First-principles data

HSE06 predicts that Ta₃VSb₁₂O₃₂ (P1, triclinic) has a calculated VBM–CBM gap of 2.5 eV. r2SCANh gives Ca₄Sn₃(AsS₆O₂₄)(AsO₄)(SO₄)₅ (P1, triclinic) a calculated VBM–CBM gap of 2.6 eV. HSEsol predicts that EuAg₃MgIr₃(SO₄)₈ (C2/m, monoclinic) has a calculated VBM–CBM gap of 2.2 eV. r2SCAN predicts that lithium hexaboride (LiB₆) (Pm-3m, cubic) has a calculated VBM–CBM gap of 0.0 eV. HSE06 gives KSbO3-type silver bismuthate a calculated VBM–CBM gap of 0.5 eV. As measured, AgBiO3 (R-3) has a band gap of 0.87 eV (powder, UV-vis spectra). HSE06 gives Cs₃Rb₂AgP₂ (P6₃/mmc, hexagonal) a calculated VBM–CBM gap of 0.9 eV. HSE06 gives CdIn₃₁P₃₁Te (R3m, rhombohedral) a calculated VBM–CBM gap of 1.4 eV. HSE06 gives Sm₃YPt₄O₁₄ (R-3m, rhombohedral) (remark: 4f levels left out) a calculated VBM–CBM gap of 2.9 eV. r2SCAN gives Sr₂LaV₂O₇ (C2/m, monoclinic) a calculated VBM–CBM gap of 0.4 eV. r2SCAN predicts that Fe₁₂CN₂ (C2/c, monoclinic) has a calculated VBM–CBM gap of 0.0 eV. HSE06+D3 predicts that AgCu₂PSe₄ (I-4, tetragonal) has a calculated VBM–CBM gap of 1.3 eV. HSE06 gives LiMg₂ZnInO₅ (Cm, monoclinic) a calculated VBM–CBM gap of 3.9 eV. HSE06 gives Cs2Nd2Se3S (R-3m) (remark: 4f levels left out) a calculated VBM–CBM gap of 2.6 eV. HSE06 gives vanadium(V) oxide (V₂O₅) (P4/nmm, tetragonal) a calculated VBM–CBM gap of 2.3 eV. As measured, V2O5 (Pmmn) has a band gap of 2.34 eV. r2SCAN predicts that Ni₂PtCu₂Al₅ (R-3m, rhombohedral) has a calculated VBM–CBM gap of 0.0 eV. evGW0 gives ordered Ga₀.₂₅Al₀.₇₅Sb (Pmn2₁, orthorhombic) a calculated VBM–CBM gap of 1.6 eV.